We ran LDA on Mg2CdTeSe2 in Cc, monoclinic and found that its mixing enthalpy with respect to Cc Mg2CdTe3 and Cc Mg2CdSe3 is 11.91 meV/atom. We ran PET-OMat-S (machine-learned potential) on LaPt4Zn2 in I4/mmm and found that its ΔEf is -0.67 eV atom⁻¹. When Ca4N2ClI in R-3m (+2.4% biaxial strain in the (11-20) plane) is calculated with r2SCAN+D4, the V/N is 21.4 Å³ per atom. When Rb2SCl4I2 in I4/mmm, tetragonal is calculated with PBEsol (remark: doubtful), the static dielectric constant ε0 is 56.0. When TiSeTe in P63mc, hexagonal is calculated with PBEsol+DMFT, the largest persistent d-electron local moment in the paramagnet is 0.089 μB, the largest instantaneous d-shell magnetic moment is 1.513 μB and the mass enhancement m*/m is 1.151. We ran r2SCAN+D3(BJ)-ATM on RbSnBr3 in R-3c and found that its V/N is 37.2 Å³ per atom. When VSn in I4/mmm, tetragonal is calculated with vdW-DF3-opt1, the DOS within ~0.4 eV of EF is 0.729 states/eV per atom. When Al3As2Sb in I-4m2, tetragonal ((110) in-plane biaxial strain of +1.5%) is calculated with r²SCAN, the out-of-plane strain normal to (110) is -1.431 %. We ran r²SCAN on Li2ZnSiS4 in Pmn21, orthorhombic and found that its ΔEf is -1.19 eV atom⁻¹. When HgCdC4N4S4 in I-4 (+3% uniaxial strain along [100], other dimensions held) is calculated with SCAN0, the computed band gap Eg is 4.42 eV. Measurements on unstrained HgCdC4N4S4 (I-4) find a band gap of 3.27 eV. When KGeAs in P63mc is calculated with PET-OMAD-S (machine-learned potential), the V/N is 26.8 Å³ per atom. When BaZnAl3 in I-4m2, tetragonal is calculated with HSE06, the ΔEf is -0.26 eV atom⁻¹. We ran PET-OMat-S (machine-learned potential) on HgGa2Se2 in R-3m, rhombohedral (remark: doubtful: it relaxed to a cell whose proportions differ from the given one's by over 8%; without LO-TO splitting) and found that its ω_max(Γ) is 294 cm^-1. We ran r2SCAN+rVV10 on Mn4InAl in Cmmm, orthorhombic and found that its DOS within ~0.2 eV of EF is 0.917 states/eV per atom. When CdAlPSe in R3m is calculated with r²SCAN, the ΔEf is -0.70 eV atom⁻¹. We ran HSE06 on MgTe in F-43m and found that its computed band gap Eg is 3.25 eV. In the lab, it shows a band gap of 3.5 eV (quoted in the Experimental column of Table 1).